Calculated properties

We ran r2SCAN on ordered InAs₀.₂₅Sb₀.₇₅ in C2/m and found that its a-axis length is 14.22 Å, its cell parameter along the b axis is 4.193 Å, its c lattice constant is 7.337 Å, its volumetric mass density is 6.942 g/cm^3, its mean NN distance is 2.918 Å and its conventional unit cell angle β is 100.3 deg. As measured, bulk YTaN2O (alloy, Pnma) has a band gap of 2.1 eV (diffuse reflectance). When the (010) surface of YTaN2O in Pmc21 (6.1 Å film) is calculated with HISS+SOC, the computed band gap is 3.0 eV. When a neutral In vacancy in Th2Pd2In in P4/mbm (30-atom cell, from the pure elements) is calculated with PBEsol, the formation enthalpy is 2.5 eV. We ran r2SCAN on substitutional Au on the Zn site (site 2 of 5) in MgZn₅Te₆ in P3m1 (substitution level 1/15) and found that its a-axis length is 4.349 Å, its c lattice constant is 21.58 Å, its average bond length at the dopant site (4 nearest neighbors) is 2.726 Å and its ΔV/V (per-atom volumes) is 0.149 %. When a neutral Th-on-In antisite in ThPtIn in P6̄2m (simulation box of 27 atoms) is calculated with HSE06, the density of states within about 0.4 eV of the Fermi energy is 0.412 states/eV per atom. We ran LDA on a neutral Au vacancy in Au₂Sn₃ in P6₃/mmc (simulation box of 40 atoms) and found that its density of states within about 0.4 eV of the Fermi energy is 0.417 states/eV per atom. We ran r2SCAN on substitutional Pt on the Ir site in CaZrIr₄Si₄ in P4/mmm (substitution level 1/12) and found that its ΔE_sub is 0.2 eV. In experiments on Y2O3 (Ia-3), the formation enthalpy is -1905.3 kJ/mol (298 K). We ran HSE06 on Y₂O₃ in R3̄c and found that its formation energy is -3.7 eV/atom. When a neutral Ag-on-Al antisite (site 1 of 3) in AgAl6 in R-3m (28-atom cell, Ag-rich) is calculated with HSE06 (remark: doubtful: it includes the strain energy of another functional's geometry), the formation enthalpy is 0.2 eV. When substitutional K on the Sr site (next to 5 F and 4 O) in Sr₂MnO₃F in P4/nmm (12.5% K substitution) is calculated with HSE12 (remark: not the ground state), the density of states within about 0.4 eV of the Fermi energy is 0.024 states/eV per atom, the spin polarization P close to the Fermi level is 100 %, the net spin magnetic moment per cell is 15 μ_B and the highest spin moment of any atom is 3.491 μ_B. When substitutional Ca on the Ba site in Ba₂Mg₁₇ in R3̄m (substitution level 1/4) is calculated with r2SCAN, the ΔE_sub is 0.5 eV. When the (112̄0) surface plane of Rh₂Co₃Ni in P3m1 (slab thickness = 5.1 Å) is calculated with HSE06 (remark: doubtful), the WF is 4.4 eV.